DFT results

- tetragonal tin monophosphide: r²SCAN cell parameter a 3.8349 Å, c-axis lattice parameter 6.0861 Å [lab value: a = 3.831, c = 5.963 Å]
- MgZn2-type CaCd2: r²SCAN cell parameter a 5.994 Å, c-axis lattice parameter 9.606 Å [lab value: a = 5.99, c = 9.65 Å (MgZn2 type)]
- polar orthorhombic (Pca21) Hf0.5Zr0.5O2 with Y on 6.25% of the cation sites and compensating vacancies on 1.56% of the O sites, (111) film at -1% biaxial strain, one quasi-random Hf15Zr15Y2O63 cell: r2SCAN+rVV10 (remark: not checked against measurements) a-axis lattice constant 5.233 Å, b-axis length 5.040 Å, c-axis lattice parameter 5.083 Å
- LiCu2Ge [Fm-3m]: r²SCAN cell parameter a 5.832 Å [lab value: a = 5.892 Å (diffraction)]
- AlB2-type scandium diboride: GGA-PBEsol cell parameter a 3.125 Å, c-axis lattice parameter 3.486 Å [lab value: a = 3.146, c = 3.518 Å (hexagonal)]
- Hf2Pd2In [P4/mbm, #127]: GGA-PBEsol (remark: the lattice has imaginary phonons at 295 K in one or more functionals) cell parameter a 7.4533 Å, c-axis lattice parameter 3.3438 Å
- dinickel boride (Ni2B) [I4/mcm, #140]: GGA-PBEsol cell parameter a 4.9192 Å, c-axis lattice parameter 4.2095 Å [lab value: a = 4.99, c = 4.245 Å (CuAl2 type (C16), X-ray diffraction)]
- D022 vanadium trialuminide [I4/mmm, #139], D022 structure: r²SCAN cell parameter a 3.7447 Å, c-axis lattice parameter 8.2411 Å [lab value: a = 3.78, c = 8.322 Å (tetragonal)]
- wurtzite-structure GaN containing 16.7 at.% zinc and 16.7 at.% titanium relative to total cations, (0001) film at -2% biaxial strain, one quasi-random Ga32Zn8Ti8N48 cell: r²SCAN (remark: not checked against measurements) a-axis lattice constant 3.152 Å, c-axis lattice parameter 5.265 Å
- Hf0.5Zr0.5O2 (polar orthorhombic, No. 29) doped with Gd and Ta on 3.12% and 3.12% of the cation sites respectively, stress-free, one quasi-random Hf15Zr15GdTaO64 cell: r2SCAN+rVV10 (remark: not checked against measurements) a-axis lattice constant 5.257 Å, b-axis length 5.047 Å, c-axis lattice parameter 5.071 Å
- polar orthorhombic (Pca21) Hf0.5Zr0.5O2 with La on 6.25% of the cation sites and F on 3.12% of the anion sites, stress-free, one quasi-random Hf15Zr15La2O62F2 cell: HSE (remark: not checked against measurements) a-axis lattice constant 5.300 Å, b-axis length 5.089 Å, c-axis lattice parameter 5.119 Å
- body-centered cubic niobium: r²SCAN cell parameter a 3.303 Å [lab value: a = 3.3 Å (293 K, X-ray diffraction)]
- 8-formula-unit SrTiO3 perovskite supercell with 1 Y substituted for Ti and 1 F for O, lowest arrangement found, stress-free, space group P1, pseudocubic axes a ≤ b ≤ c: GGA-PBEsol (remark: not checked against measurements) a-axis lattice constant 3.938 Å, cell length b 3.942 Å, c-axis lattice constant 3.964 Å, formula-unit volume 61.54 Å³, mean interoctahedral B–X–B bond angle 163.1 °, maximum deviation of the cell angles from 90° 0.2 °
- Si3N4 [P63/m], β-Si3N4-type structure: r²SCAN cell parameter a 7.603 Å, c-axis lattice parameter 2.904 Å
- CrB-type nickel monoboride: GGA-PBEsol cell parameter a 2.892 Å, b-axis length 7.304 Å, c-axis lattice parameter 2.9688 Å [lab value: a = 2.93 Å (oC8, on the paper's own axes)]
- L10 PtHg: r²SCAN cell parameter a 3.002 Å, c-axis lattice parameter 3.904 Å [lab value: a = 2.971, c = 3.825 Å (diffraction)]